At the GGA-PBE level, NaInSe2 (R-3m) shows a volume of 24.8 Å³ per atom. In the lab, NaInSe2 (R-3m) shows a volume of 23.79 Å³/atom (diffraction).
At the PBEsol+D3(BJ) level, B2AsSb (P-4m2) (under 12 GPa pressure) shows a volume of 14.1 Å³ per atom.
At the GGA-PBEsol level, zinc-blende ZnSe (biaxially strained by +1.5% in the (001) plane) shows a volume of 22.6 Å³ per atom. Experimentally, unstrained ZnSe (F-43m) has a volume of 22.55 Å³/atom (diffraction).
At the PET-OMAD-S (machine-learned potential) level, NaCl-type AgCl (under 4 GPa pressure) shows a volume of 19.0 Å³ per atom. Experiment gives AgCl (Fm-3m) at ambient pressure a volume of 21.33 Å³/atom (diffraction).
At the MS2 level, rock-salt SrTe (under 1 GPa pressure) shows a volume of 36.5 Å³ per atom.
At the GGA-PBEsol level, Ga2AlAs3 (P3m1) shows a volume of 22.8 Å³ per atom.
According to revPBE+D3(BJ), RbO3Cl (R3m) has a volume of 17.9 Å³ per atom. In experiments on it, the volume is 17.51 Å³/atom (diffraction).
According to GGA-PBE, BeAlNi2 (Fm-3m) has a volume of 10.7 Å³ per atom.
According to GGA-PBEsol, Ta2MoN3 (P-62m) has a volume of 11.0 Å³ per atom.
According to LDA, ScAg2Mg (Fm-3m) has a volume of 17.7 Å³ per atom.
At the LDA level, hexagonal La2O3 shows a volume of 15.5 Å³ per atom. In experiments on La2O3 (Ia-3), the volume is 18.62 Å³/atom (diffraction).
According to GFN1-xTB (tight binding), Rh (Fm-3m) (under 5 GPa pressure) has a volume of 13.9 Å³ per atom. In the lab, Rh (Fm-3m) at ambient pressure shows a volume of 13.75 Å³/atom (diffraction).